Computed values

compound, space group, functional, remark, result, experimental value
Ca10(PO4)6S, P-3, r2SCAN meta-GGA, -, elastic constant (C15) -0.4 GPa, -
LaMgPd5P2, "P4/mmm, #123", r2SCAN meta-GGA, -, nearest neighbours (P–P) 2.30 Å; nearest neighbours (Pd–P) 2.42 Å; nearest neighbours (Mg–Pd) 2.80 Å; nearest neighbours (Pd–Pd) 2.80 Å; nearest neighbours (La–Pd) 3.16 Å, -
CoNb2Se4S2, "C2/m, #12", r2SCAN+rVV10, -, quadrupole coupling size (Nb) 26.7 MHz; highest NQR line (Nb) 4.43 MHz; field gradient Vzz (S) 3.70 ×10²¹ V/m²; field gradient's asymmetry (S) 0.53; quadrupole coupling size (S) 6.20 MHz; highest NQR line (S) 3.24 MHz, -
SrAu2GeS4, "I222, #23", r2SCAN+rVV10, -, elastic constant (C44) 4.4 GPa; elastic constant (C55) 13.9 GPa; elastic constant (C66) 9.0 GPa, -
Sr2SnS5, "P2_12_12, #18", r2SCAN meta-GGA, -, nearest neighbours (S–S) 2.08 Å; nearest neighbours (Sn–S) 2.40 Å; nearest neighbours (Sr–S) 3.02 Å, -
LaZn3Ga3, "P2_1/m, #11", r2SCAN meta-GGA, -, width of hyperbolic range 0.00 eV; mean interband ε2 from 800 to 2500 nm 47, -
Fr3Y(AsO4)2, P-3m1, r2SCAN meta-GGA, -, mean Bader basin volume (Fr) 36.9 Å³; mean Bader basin volume (Y) 12.6 Å³; mean Bader basin volume (As) 7.5 Å³; mean Bader basin volume (O) 17.3 Å³, -
RbBaCrO4, "Pnma, #62", r2SCAN+U, -, electron effective mass 5.00 m_e, -
LaPt4Al3, R-3m, r2SCAN meta-GGA, -, bulk modulus 142 GPa, -
AgNiPuO6, P-31c, r2SCAN+U, -, resistivity times mean free path along worst axis 342 ×10⁻¹⁶ Ω m²; spin polarisation of current -27 %, -
Rb3TeF7, "P4/mbm, #127", r2SCAN meta-GGA, -, theoretical least direct gap with spin-orbit coupling 4.17 eV, -
InBr2, Pnna, r2SCAN+rVV10, -, "electrons per atom (filled shells, In 5s) 1.4; band centre from the valence band top (filled shells, In 5s) -3.31 eV; electrons per atom (filled shells, In 5p) 1.1; electrons per atom (filled shells, Br 4p) 5.3; band centre from the valence band top (filled shells, Br 4p) -2.32 eV", -
Hf4NiPt, "I422, #97", r2SCAN meta-GGA, "metallic, and in good metals electrons carry most of the heat", bulk over shear modulus 7.15; longitudinal sound speed 3.54 km/s; transverse sound speed 1.22 km/s; mean sound speed 1.38 km/s; Debye temperature 155 K; minimum lattice thermal conductivity 0.47 W/(m K), -
Y3InO6, Cmc21, r2SCAN with spin–orbit coupling, -, valence spin splitting 11 meV; conduction spin splitting 0.00 meV, -
Rb2Ce2HfS6, "C2/m, #12", r2SCAN+rVV10, -, nearest neighbours (Hf–S) 2.57 Å; nearest neighbours (Ce–S) 2.84 Å; nearest neighbours (Rb–S) 3.30 Å, -
U2Co3Si, P63/mmc, r2SCAN meta-GGA, -, shear modulus 84.6 GPa; Young's modulus 220 GPa; Poisson ratio 0.30; density 13.4 g/cm³; hydrostatic bulk modulus 183 GPa; universal anisotropy index 0.40, -
ScCoSi2, "Immm, #71", r2SCAN meta-GGA, -, volume 14.5 Å³/atom, -
KMgMnCl5, "C2/c, #15", r2SCAN+U+rVV10, -, electron density of states mass 2.2 m_e; effective density of conduction states at 300 K 8.2e+19 per cm³; distance to the next conduction band of its spin 0.02 eV; hole mass 7.2 m_e; hole density of states mass 7.1 m_e; effective density of valence states at 300 K 4.7e+20 per cm³, -
EuFeTeO6, "P-31c, #163", r2SCAN+U shifted to the HSE06 gap, -, refractive index at long wavelengths 2.09; electronic permittivity 4.38; refractive index at 589 nm 2.36; birefringence at long wavelengths 0.163; birefringence at 589 nm 0.337; onset of direct absorption at 1 per μm 2.50 eV, -
Y2PdZn3Al4, "P-4m2, #115", r2SCAN meta-GGA, -, field gradient Vzz (Y) 3.09 ×10²¹ V/m²; field gradient's asymmetry (Y) 0.37; field gradient Vzz (Pd) -4.13 ×10²¹ V/m²; field gradient's asymmetry (Pd) 0.00; quadrupole coupling size (Pd) 65.9 MHz; highest NQR line (Pd) 19.8 MHz, -
SbPO2F6, "P-1, #2", r2SCAN+rVV10, -, electron mass (at 16° from [1−1−1]) 0.91 m_e; electron mass (at 22° from [11−1]) 1.0 m_e; electron mass (at 13° from [101]) 1.0 m_e, -
ScTi3N4, "Cmmm, #65", r2SCAN meta-GGA, -, unscreened plasma energy of free electrons 6.09 eV; least unscreened plasma energy over polarisations 6.02 eV; lowest plasmon 12.67 eV; plasmonic quality −ε1/ε2 at 633 nm 2.3; sunlight absorbed by an opaque piece 32 %; daylight through a 10 nm film 77 %, "Ti0.75Sc0.25N (alloy, Fm-3m): plasma energy 6.7 eV (film, spectroscopic ellipsometry)"
K2W(O2)4, "R-3c, #167", r2SCAN meta-GGA, -, nearest neighbours (O–O) 1.48 Å; nearest neighbours (W–O) 1.96 Å; nearest neighbours (K–O) 2.71 Å, -
Ta4NiP, I422, r2SCAN meta-GGA, -, volume 15.4 Å³/atom, -
Ca4PdN2, "Cmcm, #63", r2SCAN meta-GGA, -, volume 19.5 Å³/atom, -
SrHf15O31, "P1, #1", r2SCAN meta-GGA, -, electron density of states mass 3.5 m_e; effective density of conduction states at 300 K 1.7e+20 per cm³; distance to the next conduction band 0.92 eV; hole mass 8.0 m_e; hole density of states mass 7.7 m_e; effective density of valence states at 300 K 5.4e+20 per cm³, -
Li2PtI6, R-3, r2SCAN+rVV10, -, energy above hull 0.0 meV/atom; cohesive energy 2.73 eV/atom; density 5.65 g/cm³; formation energy with spin-orbit coupling -0.706 eV/atom, -
Ca3YPd4, "P4/mmm, #123", r2SCAN meta-GGA, -, formation energy -0.74 eV/atom, -
Mn2NbV3O12, "C2/m, #12", r2SCAN+U, -, effective density of valence states at 300 K 3.4e+19 per cm³; distance to the next valence band of its spin 0.04 eV; distance to the valence top of the other spin 1.75 eV, -
TiCr2Mn, F-43m, r2SCAN with spin–orbit coupling, -, spin magnetisation 0.18 T, -
CaZnGa4, "Cmcm, #63", r2SCAN meta-GGA, -, interband ε2 (0.5 eV) 142; interband ε2 (0.75 eV) 105; interband ε2 (1 eV) 70; interband ε2 (1.25 eV) 44; interband ε2 (1.5 eV) 36; interband ε2 (2 eV) 26, -
ZrVW, "Imma, #74", r2SCAN meta-GGA, -, volume 17.5 Å³/atom, -